DFT results

GGA-PBEsol predicts that a neutral Al interstitial in InGa2Al3N6 (P3m1) (48-atom cell) has a net spin moment of the cell of 1 μB and a largest spin moment on one atom of 0.058 μB.
LDA predicts that a neutral Ge-on-Si antisite defect (next to 4 Ge) in Si₃CGe₂ (P3m1, no. 156) (24-atom cell) has a mean outward shift of the defect site's first shell of neighbours of 0.034 Å and a largest shift of a host atom of 0.042 Å.
r²SCAN predicts that zinc-blende GaAs (F-43m) has a volume of 22.9 Å³/atom. As measured, it has a volume of 22.59 Å³/atom (diffraction).
GGA-PBEsol gives the (100) surface of HfO2 (P42/nmc) (8.9 Å film) an electron affinity of 1.84 eV. In the lab, HfO2 (phase not stated) shows an electron affinity of 2.5 eV.
GGA-PBE gives a neutral Nb-site vacancy in Cr3Si-type Nb₃Os (32-atom cell) a mean outward shift of the defect site's first shell of neighbours of -0.032 Å and a largest shift of a host atom of 0.265 Å.
GGA-PBEsol gives the α-Sn (111) surface (3.8 Å film, hydrogen-capped) an electron affinity of 4.28 eV.
r²SCAN gives the MgTe (101̄0) surface (P6₄22, no. 181) (10.3 Å film) an electron affinity of 3.50 eV.
GGA-PBEsol predicts that the Mg₃ZnO₄ (110) surface (P4/mmm, no. 123) (4.2 Å film) has a surface energy of 0.93 J/m2.